WC run on tin silicide SnSi3 in Pmma, +1.5% uniaxial strain along [010] (remark: doubtful: the k-mesh, or the interpolation on it, may be too coarse) finished: density of states within about 0.2 eV of the Fermi level = 0.169 states/eV per atom
GGA-PBE run on Y-Au compound YAu in Pm-3m, on the lattice of YCu (remark: without LO-TO splitting) finished: highest zone-center phonon frequency = 133 cm⁻¹
HSE run on MoSSe3W, 2D slab finished: computed band gap = 2.1 eV
PBEsol+D3(BJ) run on cinnabar (HgS) in P3_221 finished: hole mass (harmonic mean over directions) = 0.759 m_e
GGA-PBE run on calcium cadmium oxide CaCdO2 in P4/mmm (remark: without LO-TO splitting) finished: highest zone-center phonon frequency = 376 cm⁻¹
GW (G0W0 from PBE) run on h-BN, +0.75% biaxial strain in the (0001) plane finished: computed smallest direct gap = 4.870 eV [measured: BN (hexagonal (layered), P63/mmc): smallest direct gap 6.42 eV (film, 300 K, photocurrent excitation spectroscopy)]
GGA-PBE run on InAlN2 in P3m1, +1.5% biaxial strain in the (0001) plane finished: strain normal to the (0001) plane = -0.827 %
GGA-PBEsol run on lutetium indium gallium oxide LuInGa2O6 in R3 finished: volume = 11 Å³ per atom
GGA-PBE run on hafnium chromium nitride Hf2CrN3 in C2/m, C2/m order (remark: doubtful: it includes the strain energy of another functional's geometry) finished: energy relative to the C2/c order = 16.99 meV/atom
PET-OMat-S+D3(BJ) (machine-learned potential) run on α-Bi2O5Se, -3% biaxial strain in the (100) plane finished: energy relative to the unstrained cell = 10.99 meV/atom, mean in-plane stress, positive in tension = -3.723 GPa
r²SCAN run on F3La2Lu2N3 in Pm finished: volume = 16 Å³ per atom
r²SCAN run on barium titanium lead oxide Ba2TiPbO6 in P4/mmm, at 4 GPa finished: computed smallest direct gap = 0.934 eV
MACE-MPA-0 (machine-learned potential) run on Cd-Ag-Cu compound CdAgCu in Imma, -1% biaxial strain in the (010) plane finished: energy relative to the unstrained cell = 1.066 meV/atom, mean in-plane stress, positive in tension = -0.968 GPa
MACE-MPA-0 (machine-learned potential) run on CdSeTeZn in I-4m2 finished: volume = 30 Å³ per atom
PET-MAD-S 1.6 (machine-learned potential) run on BaHfO6SrTi in Pmm2, -3% biaxial strain in the (001) plane finished: energy relative to the unstrained cell = 26.63 meV/atom, mean in-plane stress, positive in tension = -10.47 GPa
GGA-PBEsol run on cubic HfO2 in Fm-3m (remark: without LO-TO splitting) finished: highest zone-center phonon frequency = 590 cm⁻¹ [measured: HfO2 (monoclinic, P21/c): highest zone-centre phonon 774 cm⁻¹ (highest Raman-active mode, Raman spectroscopy)]